DFT results

We ran r²SCAN-L on YbRu$_{3}$B$_{2}$ (P6/mmm) and found that its atomic volume is 13.1 Å³ per atom. When it is measured, the volume is 12.89 Å³/atom (diffraction).
When CuSbSe (Pmn2$_{1}$) is calculated with HSE06 (remark: doubtful: it includes the strain energy of another functional's geometry), the E$_{f}$ is -0.09 eV per atom.